| Compound | Space group | Case | Method | Result | measured |
|---|---|---|---|---|---|
| tetragonal WRu2Ni | P4/mmm | uniaxially strained by +2% along [001], zero transverse strain | DFT-r2SCAN | density of states within about 0.2 eV of the Fermi level 0.551 states/eV per atom; mean Fermi velocity 4.820 10⁵ m/s; energy relative to the unstrained cell 7.100 meV/atom; uniaxial stress, positive in tension 8.384 GPa | - |
| monoclinic VReSb4 | Cm | - | DFT-r2SCAN | density of states within about 0.2 eV of the Fermi level 0.557 states/eV per atom | - |
| CaMg6In2 | P4/mmm | - | PBEsol+SOC | density of states within about 0.2 eV of the Fermi level 0.447 states/eV per atom | - |
| ScAl2Si2 | P-3m1 | - | DFT-PBEsol | density of states within about 0.2 eV of the Fermi level 0.362 states/eV per atom; Drude plasma energy (mean over directions) 4.490 eV; Drude plasma energy (in the basal plane) 5.400 eV; Drude plasma energy (along c) 1.470 eV; resistivity times mean free path, ρλ (mean over directions) 16.35 10⁻¹⁶ Ω m²; resistivity times mean free path, ρλ (in the basal plane) 11.48 10⁻¹⁶ Ω m² | - |
| cubic MgYCo4 | F-43m | - | BEEF-vdW | density of states within about 0.2 eV of the Fermi level 1.246 states/eV per atom; spin polarisation near the Fermi level -77.91 %; largest spin moment on one atom 1.355 μB | ordered moment = 1 μB (for Co, spontaneous magnetization per Co atom) |
| cubic Ta3Au | Pm-3n | fixed Hf3Au cell | rSCAN | density of states within about 0.2 eV of the Fermi level 1.375 states/eV per atom | - |
| InGaS2 | I4/mcm | - | SCAN+rVV10 | density of states within about 0.2 eV of the Fermi level 0.053 states/eV per atom | - |
| cubic HfNiCuIn | F-43m | - | DFT-HSE06 | density of states within about 0.2 eV of the Fermi level 0.289 states/eV per atom; mean Fermi velocity 5.835 10⁵ m/s | - |
| trigonal Fe3Al2Sn | P-3m1 | - | DFT-r2SCAN | density of states within about 0.2 eV of the Fermi level 0.599 states/eV per atom; spin polarisation near the Fermi level -54.15 %; largest spin moment on one atom 2.369 μB | - |
| hexagonal Mn2Ge | P63/mmc | - | HISS | density of states within about 0.2 eV of the Fermi level 0.460 states/eV per atom; spin polarisation near the Fermi level -39.02 %; largest spin moment on one atom 4.504 μB | - |
| tetragonal HfTa2Mo | P4/mmm | - | DFT-HSE06 | density of states within about 0.2 eV of the Fermi level 0.966 states/eV per atom; mean Fermi velocity 4.716 10⁵ m/s | - |
| rhombohedral BaYB2O6 | R-3 | - | DFT-PBEsol | density of states within about 0.2 eV of the Fermi level 0.851 states/eV per atom; shear modulus (Hill average) 26.84 GPa; Young's modulus (Hill average) 72.26 GPa; elastic constant C11 150.6 GPa; elastic constant C12 65.94 GPa; elastic constant C13 61.20 GPa | - |
| trigonal AgAsSe | P-3m1 | - | r2SCAN+D3(BJ) | density of states within about 0.2 eV of the Fermi level 0.377 states/eV per atom | - |
| trigonal CaIr2O6 | P-31m | fixed BaIr2O6 cell | MS-B86bl | density of states within about 0.2 eV of the Fermi level 0.591 states/eV per atom; spin polarisation near the Fermi level 57.27 %; largest spin moment on one atom 0.570 μB | - |
| tetragonal Ti4AuCu | P4/mmm | - | WC | density of states within about 0.2 eV of the Fermi level 0.611 states/eV per atom | - |
| Sr2PdCu | R3m | - | HSE12 | density of states within about 0.2 eV of the Fermi level 0.565 states/eV per atom; mean Fermi velocity 5.585 10⁵ m/s | - |